DFT results

- AgAsS in Pca21: r2SCAN+D4 volumetric mass density 5.88 g/cc, energy above the convex hull of competing phases 118 meV atom⁻¹, density of states at the Fermi level 0.31 per eV per atom
- Dy<sub>5</sub>Ni<sub>2</sub>In<sub>4</sub> in Pbam: r2SCAN+rVV10 G 41 GPa, E 105 GPa
- TmRu2 in P63/mmc: DFT-r2SCAN (remark: 4f moments left out) net magnetic moment μ 0.05 μ_B/atom
- Zn<sub>3</sub>GaO<sub>4</sub> in I-42m: DFT-r2SCAN net magnetic moment μ 0.00 μ_B/atom
- Ca<sub>2</sub>Sc<sub>2</sub>Pb<sub>2</sub>O in I4/mmm: DFT-r2SCAN bulk modulus B<sub>0</sub> 62 GPa
- RuIn<sub>3</sub> in P4<sub>2</sub>/mnm: Boltzmann equation in r2SCAN wave-like tunneling fraction of the lattice thermal conductivity at room temperature from the Boltzmann transport equation with r2SCAN 5.38 %, max/min LTC anisotropy at room temperature (DFT-r2SCAN + BTE) 1.20, smallest eigenvalue of the κ<sub>L</sub> tensor at room temperature (r2SCAN-BTE) 3.33 W/(m K), average phonon linewidth-to-frequency ratio at room temperature from the Boltzmann transport equation with r2SCAN 1.19 %, r²SCAN-calculated mean κ<sub>ph</sub> at room temperature 3.77 W/(m K); vs measured: thermal conductivity = 2 W/(m K) (polycrystal, 290 K, steady state)
- BaGa<sub>2</sub>SiSe<sub>6</sub> in P1: DFT-r2SCAN phononic thermal conductivity κ<sub>ph</sub> parallel to the crystallographic a axis at room temperature from the BTE at the r2SCAN level 0.68 W/(m K), r2SCAN lattice thermal conductivity κ<sub>L</sub> in the b direction at room temperature from the phonon Boltzmann equation 0.73 W/(m K), lattice thermal conductivity along the c axis at room temperature (BTE, r2SCAN) 0.68 W/(m K), thermal-conductivity-weighted median phonon mean free path at room temperature from r2SCAN BTE calculations 14.0 nm, mean κ<sub>lat</sub> at room temperature with no phonon–isotope scattering (r2SCAN phonon BTE) 0.72 W/(m K), r2SCAN BTE 4ph share of heat-carrying phonon scattering at room temperature 14.3 %
- Sc<sub>3</sub>Tc in P6<sub>3</sub>/mmc, (11-21) surface plane: r2SCAN+rVV10 surface formation energy 1.39 J/m2
- MnFeCo<sub>2</sub> in Fm-3m, double counting: fixed, bands: r2scan, kelvin: 600, wavelength: 5000: r2SCAN+DMFT at 600 K with a fixed double counting, paramagnetic, from the conductivity under 0.5 eV effective plasma frequency ω<sub>p</sub> from the DMFT optical spectral weight below 0.5 eV 4.71 eV
- Ba2NiUO6 in Fm-3m: Boltzmann equation in r2SCAN+U off-diagonal share of the phonon thermal conductivity at room temperature in an r2SCAN+U BTE calculation 8.20 %, mean phonon Γ/ω (r2SCAN+U, 300 K) 2.5 %
- BaTi(PO<sub>4</sub>)<sub>2</sub> in C2/c: DFT-r2SCAN volumetric mass density 3.73 g/cc, energy above the convex hull of competing phases -33 meV atom⁻¹, cohesive energy of the solid 5.99 eV per atom
- YPd<sub>4</sub> in P4/m: DFT-r2SCAN bulk modulus B<sub>0</sub> 144 GPa
- cubic Laves phase GdAl<sub>2</sub>: DFT-r2SCAN maximum local magnetic moment 7.34 μB, volume magnetization μ<sub>0M</sub> 1.44 T, magnitude of the spin polarisation P at the Fermi energy 9 %, energy by which FM order is favored over the best competing order 21 meV per magnetic atom; vs measured: saturation moment per atom = 2.32 μB (C15)
- Co<sub>7</sub>Pd in P-6m2: DFT-r2SCAN V/N 11.3 Å3/atom
- Li<sub>2</sub>CdSnS<sub>4</sub> in I-42m: r2SCAN+rVV10 κ<sub>L</sub> along the highest-κ direction at room temperature (r2SCAN, BTE) 8.73 W/(m K)
- ilmenite FeTiO<sub>3</sub> in R-3: DFT-r2SCAN E<sub>form</sub> -2.54 eV per atom; vs measured: formation enthalpy = -2.502 eV/atom (ilmenite)
- ZrTaB4 in P6/mmm: DFT-r2SCAN G 229 GPa, E 539 GPa
- Lu<sub>5</sub>Pb<sub>3</sub> in P6<sub>3</sub>/mcm, (10-12) surface plane: DFT-r2SCAN work function Φ 3.71 eV
- YIr<sub>2</sub>B<sub>2</sub> in Fddd: DFT-r2SCAN G 50 GPa, E 140 GPa
- YMoN<sub>2</sub> in Pnma: DFT-r2SCAN G 148 GPa, E 364 GPa
- La<sub>3</sub>WO<sub>7</sub> in Cmcm: DFT-HSE06 calculated minimum vertical gap between the valence and conduction bands 1.10 eV, volumetric mass density 7.30 g/cc, energy above the convex hull of competing phases 44 meV atom⁻¹
- half-Heusler LiAlSi: Boltzmann equation in r2SCAN wave-like tunneling fraction of the lattice thermal conductivity at room temperature from the Boltzmann transport equation with r2SCAN 6.73 %, max/min LTC anisotropy at room temperature (DFT-r2SCAN + BTE) 1.00, smallest eigenvalue of the κ<sub>L</sub> tensor at room temperature (r2SCAN-BTE) 4.58 W/(m K), average phonon linewidth-to-frequency ratio at room temperature from the Boltzmann transport equation with r2SCAN 5.73 %, average lattice thermal conductivity at room temperature from the Boltzmann transport equation with r2SCAN 4.58 W/(m K)
- BiPtSe in P213, (211) surface: r2SCAN+rVV10 surface formation energy 0.81 J/m2
- AgInTe2 in I-42d: DFT-r2SCAN net magnetic moment μ 0.00 μ_B/atom
- Mg<sub>2</sub>RhSi in P6<sub>3</sub>/mmc: DFT-r2SCAN G 67 GPa, E 164 GPa
- Y<sub>3</sub>GaTe<sub>2</sub> in Immm: DFT-r2SCAN (remark: without scattering by electrons; metallic, and in good metals electrons carry most of the heat; the lattice part leaves out scattering by electrons, so may be too high) phononic thermal conductivity κ<sub>ph</sub> parallel to the crystallographic a axis at room temperature from the BTE at the r2SCAN level 12.91 W/(m K), r2SCAN lattice thermal conductivity κ<sub>L</sub> in the b direction at room temperature from the phonon Boltzmann equation 15.42 W/(m K), lattice thermal conductivity along the c axis at room temperature (BTE, r2SCAN) 11.89 W/(m K), mean κ<sub>lat</sub> at room temperature with no phonon–isotope scattering (r2SCAN phonon BTE) 13.76 W/(m K), κ<sub>L</sub> along the highest-κ direction at room temperature (r2SCAN, BTE) 15.42 W/(m K)
- VW<sub>3</sub> in Immm, (112) surface plane: DFT-r2SCAN surface formation energy 3.44 J/m2
- LiSrWF<sub>8</sub> in I-4: r2SCAN+U calculated minimum vertical gap between the valence and conduction bands 3.38 eV, calculated band gap with SOC 3.30 eV
- MgCd<sub>2</sub>ZnS<sub>4</sub> in I-4: r2SCAN+rVV10 volumetric mass density 4.03 g/cc, energy above the convex hull of competing phases 21 meV atom⁻¹, cohesive energy of the solid 3.35 eV per atom
- K2MnSe2 in Ibam, temperature: 300, mass of: K, mass: 133.0: Boltzmann equation in r2SCAN, with K's mass set to 133 (remark: without scattering by spins) b-axis lattice thermal conductivity at room temperature (BTE, r2SCAN) with the atomic mass of one element changed 0.59 W/(m K), c-axis lattice thermal conductivity at room temperature from the Boltzmann transport equation in r2SCAN with the atomic mass of one element altered 1.34 W/(m K)
- ScNbNi<sub>2</sub>Sn<sub>2</sub> in I-42d, temperature: 300, grain: 20: r2SCAN+rVV10 lattice thermal conductivity along the c axis at room temperature (BTE, r2SCAN) 12.54 W/(m K)
- ordered Hf<sub>0.75</sub>Ti<sub>0.25</sub>N in Pm-3m: DFT-r2SCAN net magnetic moment μ 0.00 μ_B/atom